Task: estimate the r²SCAN result for orthorhombic Hf₃GeN [Cmcm].
Answer: modulus of rigidity (G) 102 GPa and Young's modulus 259 GPa

Task: estimate the r2SCAN+rVV10 result for tetragonal Zr₂Ag [I4/mmm].
Answer: modulus of rigidity (G) 43 GPa and Young's modulus 114 GPa

Task: estimate the r²SCAN result for monoclinic Ba₄Nb₂₅O₄₀ [P2/m].
Answer: modulus of rigidity (G) 87 GPa and Young's modulus 225 GPa

Q: What does r²SCAN give for orthorhombic Y₃GeO₇ [C222₁]?
A: The modulus of rigidity (G) is 85 GPa and the Young's modulus is 218 GPa.

When TiO2 (P42/mnm) is measured, the shear modulus is 111 GPa (rutile) and the Young's modulus is 285.1 GPa (Hill average of measured elastic constants).
Task: estimate the r2SCAN+rVV10 result for rutile TiO2 [P42/mnm].
Answer: modulus of rigidity (G) 118 GPa and Young's modulus 305 GPa

Task: estimate the r2SCAN+rVV10 result for rhombohedral ordered Mg₀.₂₅Cd₀.₇₅CO₃ [R-3].
Answer: modulus of rigidity (G) 44 GPa and Young's modulus 118 GPa

Q: What does r²SCAN give for trigonal Y₃Cu₂Ga [P-3m1]?
A: The modulus of rigidity (G) is 36 GPa and the Young's modulus is 93 GPa.

Q: What does r²SCAN give for monoclinic CaBiO₂Cl [P2₁/m]?
A: The modulus of rigidity (G) is 21 GPa and the Young's modulus is 55 GPa.

Q: What does r²SCAN give for Ta3P [P42/n]?
A: The modulus of rigidity (G) is 97 GPa and the Young's modulus is 254 GPa.

Q: What does r²SCAN give for orthorhombic LaCo₅P₃ [Cmcm]?
A: The modulus of rigidity (G) is 95 GPa and the Young's modulus is 241 GPa.

Task: estimate the r2SCAN+rVV10 result for triclinic TlSeS₂ [P1].
Answer: modulus of rigidity (G) 5 GPa and Young's modulus 14 GPa

Q: What does r²SCAN give for tetragonal Nb₅W₄ [I4/mmm]?
A: The modulus of rigidity (G) is 69 GPa and the Young's modulus is 188 GPa.